Calculated properties

With DFT (r2SCAN), we obtain for cesium monoantimonide (CsSb) [P2₁/c, #14] a directional harmonic mean hole mass ⟨1/mh*⟩⁻¹ of 0.605 m₀.
Calculations on calcium astatide (CaAt₂) [P3̄m1, #164] with PET-MAD-S 1.6+D3(BJ) (machine-learned potential) yield a formation enthalpy of -1.7 eV/atom.
With rev-vdW-DF2, we obtain for Ge1 Mn1 O2 [Cmc2₁, #36] an atomic volume of 14 Å³ per atom.
With DFT (r2SCAN), we obtain for Ni5PdIn2 [I4/mmm] (remark: without LO-TO splitting) a highest phonon wavenumber at q = 0 (without LO–TO splitting) of 268 cm^-1.
Calculations on Al3 Co3 Pt2 [R3̄m, #166] with MACE-MPA-0 (machine-learned potential) yield a c11 of 291.4 GPa, a c12 of 177.1 GPa, a c13 of 111.5 GPa, a c33 of 289.2 GPa and a c44 of 4.06 GPa.
With DFT (r2SCAN), we obtain for N3 Nb1 Ta2 [P6̄, #174] (+0.75% (0001) biaxial strain) an out-of-plane strain normal to (0001) of -0.368 %.
With DFT (PBEsol), we obtain for RbNdO2 [R-3m] a cell parameter a of 3.581 angstrom, a cell parameter along the c axis of 19.37 angstrom, a mass per unit volume of 6.059 g cm⁻³ and a mean distance to the closest neighbouring atom of 2.509 angstrom. Experimentally, RbNdO2 (R-3m) has a = 3.638, c = 19.58 Å (diffraction).
With SCAN, we obtain for 2H-barium nickelate [P6₃/mmc, #194] a directional harmonic mean hole mass ⟨1/mh*⟩⁻¹ of 2.022 m₀.
With DFT (PBEsol), we obtain for Co1 Ru1 Si4 [R3̄m, #166] (at 20 GPa) an atomic volume of 12 Å³ per atom.
Calculations on Mn3Al2Si [Cmmm] (on the lattice of Mn3Al2Ge) with DFT (PBEsol) yield a mean distance to the closest neighbouring atom of 2.558 angstrom and a mean distance between the silicon site and the 12 closest atoms of 2.601 angstrom.
With PET-OMat-S (machine-learned potential), we obtain for Ga2 Lu3 Ni1 Zn3 [P6̄2m, #189] a frequency of the lowest Γ-point optical mode (negative values denote imaginary frequencies) of 83.56 cm^-1.
With DFT (PBEsol), we obtain for Al1 Co1 Cu1 [Imma, #74] a mass per unit volume of 6.777 g cm⁻³, a mean distance to the closest neighbouring atom of 2.425 angstrom, a cell parameter a of 4.572 angstrom, a cell parameter along the b axis of 4.991 angstrom, a cell parameter along the c axis of 6.420 angstrom and a mean distance between the cobalt site and the 16 closest atoms of 2.788 angstrom.
With PET-OMat-S (machine-learned potential), we obtain for Ti3Cu2Al [P4/mmm] a formation enthalpy of -0.2 eV/atom.
Calculations on C6Cl3F3 [C2/c] with DFT (LDA) (remark: doubtful: it includes the strain energy of another functional's geometry) yield a formation enthalpy of -0.5 eV/atom.
Calculations on InAl4P4N [Imm2] with DFT (PBEsol) yield a formation enthalpy of -0.5 eV/atom.
Calculations on TaRh2Co [Ama2] with DFT (PBEsol) yield a mass per unit volume of 13.77 g cm⁻³, a mean distance to the closest neighbouring atom of 2.598 angstrom, a cell parameter a of 4.314 angstrom, a cell parameter along the b axis of 9.303 angstrom, a cell parameter along the c axis of 5.356 angstrom and a mean distance between the tantalum site and the 12 closest atoms of 2.680 angstrom.